With G₀W₀@r2SCAN, we obtain for CsLiO in Cmce a calculated QP gap at the G0W0 level of 4.38 eV.
Calculations on Ge9Se16F4 in I-4 with G₀W₀@r2SCAN yield a calculated QP gap at the G0W0 level of 3.10 eV.
Calculations on BiO(IO3) in Pca21 with G₀W₀@r2SCAN yield a calculated QP gap at the G0W0 level of 3.97 eV. Experiment gives it a band gap of 3.0 eV (powder, UV-vis diffuse reflectance).
Calculations on Nb5V7O30 in P2 with G₀W₀@r2SCAN yield a calculated QP gap at the G0W0 level of 3.28 eV.
With G₀W₀@r2SCAN, we obtain for CsTbMo2O8 in Pccm (remark: 4f levels left out) a calculated QP gap at the G0W0 level of 5.89 eV.
With G₀W₀@r2SCAN, we obtain for Li4HgCdSn2S8 in P1 a calculated QP gap at the G0W0 level of 3.30 eV.
Calculations on BaHf(BO3)2 in R-3 with G₀W₀@r2SCAN yield a calculated QP gap at the G0W0 level of 7.73 eV.
With G₀W₀@r2SCAN, we obtain for Na2AsSe2S in C2/m a calculated QP gap at the G0W0 level of 2.92 eV.
Calculations on SbSi3N3 in P63mc with G₀W₀@r2SCAN yield a calculated QP gap at the G0W0 level of 2.82 eV.
With G₀W₀@r2SCAN, we obtain for RbK2NaMg6Sn2O12 in Cmcm a calculated QP gap at the G0W0 level of 6.23 eV.
With G₀W₀@r2SCAN, we obtain for RbClO4 in P63mc a calculated QP gap at the G0W0 level of 10.05 eV.
Calculations on BaSrNF in R3m with G₀W₀@r2SCAN yield a calculated QP gap at the G0W0 level of 2.79 eV.
Calculations on K2Mg5SnO8 in R-3m with G₀W₀@r2SCAN yield a calculated QP gap at the G0W0 level of 5.42 eV.
Calculations on InBrF2 in I41/amd with G₀W₀@r2SCAN yield a calculated QP gap at the G0W0 level of 5.91 eV.
Calculations on ScSbO4 in P21/c with G₀W₀@r2SCAN yield a calculated QP gap at the G0W0 level of 4.69 eV.
With G₀W₀@r2SCAN, we obtain for CdSiP2 chalcopyrite a calculated QP gap at the G0W0 level of 2.17 eV. In the lab, it shows a band gap of 2.2 eV (chalcopyrite, 298 K).
Calculations on LiMgCd2BeInS6 in P2/m with G₀W₀@r2SCAN yield a calculated QP gap at the G0W0 level of 3.36 eV.
With G₀W₀@r2SCAN, we obtain for Hg2(HF)(OH)2F2 in P21 a calculated QP gap at the G0W0 level of 4.80 eV.
Calculations on Sr4Bi2ScInO12 in P-1 (against: water) with G₀W₀@r2SCAN yield a calculated QP gap at the G0W0 level of 3.33 eV.
Calculations on Na2Th8(CN2)5N8 in R-3m with G₀W₀@r2SCAN yield a calculated QP gap at the G0W0 level of 3.04 eV.
With G₀W₀@r2SCAN, we obtain for CaPb2MgTe2O12 in I41md a calculated QP gap at the G0W0 level of 2.15 eV.
Calculations on InS in P-6m2 with G₀W₀@r2SCAN yield a calculated QP gap at the G0W0 level of 1.76 eV. When InS (orthorhombic, Pnnm) is measured, the band gap is 1.9 eV.
With G₀W₀@r2SCAN, we obtain for Li3Ba3YSc2O9 in C2221 a calculated QP gap at the G0W0 level of 5.13 eV.
With G₀W₀@r2SCAN, we obtain for InClF2 in C2221 a calculated QP gap at the G0W0 level of 5.63 eV.